Calculated properties

| Compound | Symmetry | Theory | Result | measured |
|---|---|---|---|---|
| PtSnS4 | P-3m1 | DFT-HSE06 | calculated smallest valence-to-conduction band separation at the same k-point 2.28 eV; calculated band gap in the presence of spin-orbit coupling 1.62 eV | - |
| Ta3Ca2NaO10 | #4 | DFT-HSE06 | calculated smallest valence-to-conduction band separation at the same k-point 4.31 eV | - |
| Mg2Ge3O8 | P4332 | DFT-r2SCAN | calculated smallest valence-to-conduction band separation at the same k-point 4.26 eV | - |
| Al2BeC2 | #194 | DFT-r2SCAN | calculated smallest valence-to-conduction band separation at the same k-point 1.83 eV | - |
| Sr4NaSiS4 | #68 | DFT-HSE06 | calculated smallest valence-to-conduction band separation at the same k-point 1.75 eV; calculated band gap in the presence of spin-orbit coupling 1.52 eV | - |
| zinc iodide (ZnI2) | #72 | HSE06+D3 | calculated smallest valence-to-conduction band separation at the same k-point 4.12 eV; crystallographic density Dx 4.93 g/cc; energy relative to competing phases 30 meV per atom | ZnI2 (I41/acd): band gap 4.75 eV, density 4.74 g/cm³ (298 K) |
| beta-beryllium oxide | - | DFT-HSE06 | calculated smallest valence-to-conduction band separation at the same k-point 9.13 eV | BeO (wurtzite, P63mc): band gap 10.6 eV |
| TaScCaSrO6 | #7 | DFT-HSE06 | calculated smallest valence-to-conduction band separation at the same k-point 5.38 eV; calculated band gap in the presence of spin-orbit coupling 5.29 eV | - |